{"compound": "Mg4Sc3Sb2N9", "space_group": "C2/m", "method": "r2SCAN+rVV10", "mass per unit volume [g/cm³]": 5.13, "signed distance to the hull of all other phases (positive above) [meV per atom]": 49, "cohesive energy [eV/atom]": 4.92}
{"compound": "Ga3AlTa2Sb2O16", "space_group": "P1", "method": "r²SCAN", "net magnetization [μB per atom]": 0.00}
{"compound": "Ac3BSe6", "space_group": "Cmc21", "method": "HSE", "computed min. direct gap [eV]": 2.56, "computed band gap with SOC [eV]": 2.46}
{"compound": "AuIn3O6", "space_group": "P-1", "method": "r²SCAN", "net magnetization [μB per atom]": 0.00}
{"compound": "ZnBeTe2", "space_group": "I-42d", "system": "interstitial H atom (H_i)", "method": "the study of a defect (r2SCAN, against HSE06's band edges)", "energy of formation of the defect with the Fermi energy at the gap centre, in the growth limit that favours it [eV]": 1.86}
{"compound": "β-gold monoselenide", "measured": "volume = 23.02 Å³/atom (diffraction)", "method": "r2SCAN+rVV10", "average volume per atom [Å^3/atom]": 23.5}
{"compound": "Ca3V5O12", "space_group": "R-3c", "method": "r2SCAN+U", "formation energy from the elements [eV/atom]": -2.85}
{"compound": "Nb9O21(PO4)", "space_group": "I-4", "system": "(210) surface", "method": "r²SCAN", "surface energy [J/m2]": 1.15}
{"compound": "C14 MoBe2", "method": "r²SCAN", "rms Fermi velocity [10⁵ m/s]": 4.12, "plasma frequency for light polarized along a [eV]": 3.37, "ħω_p,b [eV]": 3.37, "ω_p (E ∥ c) [eV]": 4.51}
{"compound": "Ca12Hf5GeO24", "space_group": "P2/m", "method": "r²SCAN", "bulk modulus B [GPa]": 137}
{"compound": "LaPd3Se4(2 2 1)", "space_group": "Pm-3n", "method": "r²SCAN", "surface energy [J/m2]": 0.73}
{"compound": "YAl(BO3)2", "space_group": "Ibam", "method": "r²SCAN", "formation energy from the elements [eV/atom]": -3.11}
{"compound": "Sc3GeSi4", "space_group": "P-6", "method": "GGA-PBEsol", "average volume per atom [Å^3/atom]": 16.6}
{"compound": "Nd4SnBiON(0 1 0)", "space_group": "Pmn21", "method": "r²SCAN", "remark": "on (010), with the saddle 0.35 eV below the gas", "DFT-r2SCAN reaction barrier for NH3 dissociation starting from the free molecule and clean surface [eV]": 0.00}
{"compound": "CaCO3 (calcium carbonate)", "space_group": "R3m", "measured": "CaCO3 (R-3c): formation enthalpy = -1211.8 kJ/mol, or -2.5119 eV/atom (298 K)", "method": "r²SCAN", "formation energy from the elements [eV/atom]": -2.38}
{"compound": "Li2Mg22N7F25", "space_group": "Pmm2", "method": "HSE", "computed band gap [eV]": 4.90}
{"compound": "NaW3S7", "space_group": "P1", "method": "r2SCAN+rVV10", "average volume per atom [Å^3/atom]": 23.5}
{"compound": "NbBBi", "space_group": "Cmcm", "method": "r²SCAN", "bulk modulus B [GPa]": 48}
{"compound": "Gd2Pd2O7", "space_group": "P21", "method": "r²SCAN", "remark": "the magnetic order is undecided", "max. atomic moment [μ_B]": 6.89, "saturation magnetization [T]": 0.00, "E(lowest non-FM order) − E(FM) [meV per magnetic atom]": 0.0}
{"compound": "Cs2HfI4Cl2", "space_group": "I4/mmm", "method": "HSE", "computed min. direct gap [eV]": 3.09, "computed band gap with SOC [eV]": 2.97}
{"compound": "SrCaBN2Cl", "space_group": "R3m", "method": "r²SCAN", "mass per unit volume [g/cm³]": 2.93, "signed distance to the hull of all other phases (positive above) [meV per atom]": 16, "cohesive energy [eV/atom]": 5.21}
{"compound": "RuSbS", "space_group": "P21/c", "method": "HSE", "computed band gap [eV]": 1.54}
{"compound": "BiNbO5", "space_group": "P21/c", "method": "HSE", "computed min. direct gap [eV]": 0.73}
{"compound": "Pr2IrAg", "space_group": "P21/m", "method": "r²SCAN", "formation energy from the elements [eV/atom]": -0.54}
{"compound": "RbZr2N3", "space_group": "P-3m1", "method": "r2SCANh", "net magnetization [μB per atom]": 0.00}
{"compound": "Mg2NiPt9", "space_group": "P4/mmm", "method": "r²SCAN", "average volume per atom [Å^3/atom]": 14.9}
{"compound": "Ta48Ge15Sb", "space_group": "P1", "method": "r²SCAN", "bulk modulus B [GPa]": 211}
{"compound": "Nb2WSe2S4", "space_group": "Cm", "method": "optB86b-vdW", "net magnetization [μB per atom]": 0.00}
{"compound": "Mn2AlB", "space_group": "P63/mmc", "system": "elements: metals", "method": "r²SCAN", "ΔE for the lowest-energy site swap of two unlike atoms [eV]": 1.56}
{"compound": "CaGaAlSi", "space_group": "P-3m1", "method": "GGA-PBEsol", "net magnetization [μB per atom]": 0.00}
{"compound": "Sr3GeO4(O2)", "space_group": "Cmc21", "method": "r2SCAN+rVV10", "mass per unit volume [g/cm³]": 4.77, "signed distance to the hull of all other phases (positive above) [meV per atom]": 68, "cohesive energy [eV/atom]": 5.25}
{"compound": "BiVO5", "space_group": "C2/c", "method": "r²SCAN", "mass per unit volume [g/cm³]": 5.14, "signed distance to the hull of all other phases (positive above) [meV per atom]": 203, "cohesive energy [eV/atom]": 4.64}